[PBEsol] trigonal BiMgSrH (space group P3m1): average volume per atom = 24 Å3/atom
[r2SCAN] rhombohedral In2DyLiF6 (space group R3m): average volume per atom = 16 Å3/atom
[PBEsol] cubic PtPdCa2 (space group Fm-3m): average volume per atom = 20 Å3/atom
[r2SCAN] NaNbTeS (space group P63mc): average volume per atom = 21 Å3/atom
[r²SCAN+D4] orthorhombic ScSeBr (space group Pmmn): average volume per atom = 27 Å3/atom
[r2SCAN] monoclinic LaB2N3 (space group Cm): average volume per atom = 11 Å3/atom
[r2SCAN] orthorhombic TaBiSr2O6 (space group Cmc21): average volume per atom = 17 Å3/atom
[r2SCAN] type-I clathrate Ag3Ba4Si20: average volume per atom = 21 Å3/atom
[r²SCAN+rVV10] tetragonal SrB2C2 (space group P4/mbm): average volume per atom = 12 Å3/atom
[r2SCAN] orthorhombic CdMgCa (space group Pnma): average volume per atom = 27 Å3/atom
[r2SCAN] hexagonal GaIn2Ni3 (space group P6/mmm): average volume per atom = 16 Å3/atom
[r²SCAN+rVV10] tetragonal PdRbH2 (space group P4/mmm): average volume per atom = 15 Å3/atom
[r2SCAN] tetragonal ZnHg2MgS4 (space group P-4m2): average volume per atom = 23 Å3/atom
[r2SCAN] Rb2TlBiF6 (space group I4/m): average volume per atom = 22 Å3/atom
[r2SCAN] hexagonal Be6Rh (space group P-6m2): average volume per atom = 9 Å3/atom
[HSE06] rhombohedral SrBaO2 (space group R-3m): average volume per atom = 19 Å3/atom
[r2SCAN] orthorhombic RhScH3 (space group Pnma): average volume per atom = 9 Å3/atom
[r2SCAN] trigonal Ba3CdNb2O9 (barium cadmium niobate) (space group P-3m1): average volume per atom = 15 Å3/atom
[r²SCAN+rVV10] rhombohedral PaYBa2O6 (space group R-3): average volume per atom = 17 Å3/atom
[r2SCAN] rhombohedral RbCdN3O6 (space group R3): average volume per atom = 14 Å3/atom [experiment: volume = 14.11 Å³/atom (diffraction)]
[r2SCAN] zircon-type scandium(III) phosphate: average volume per atom = 10 Å3/atom [experiment: volume = 10.50 Å³/atom (diffraction)]
[r2SCAN] orthorhombic CuBi2CsS4 (space group Cmcm): average volume per atom = 26 Å3/atom [experiment: CuBi2CsS4 (Cmc21): volume = 26.35 Å³/atom (diffraction)]
[r²SCAN+D4] rhombohedral Ge2TeSe (space group R3m): average volume per atom = 26 Å3/atom
[r2SCAN] triclinic AlBe3LiS5 (space group P1): average volume per atom = 16 Å3/atom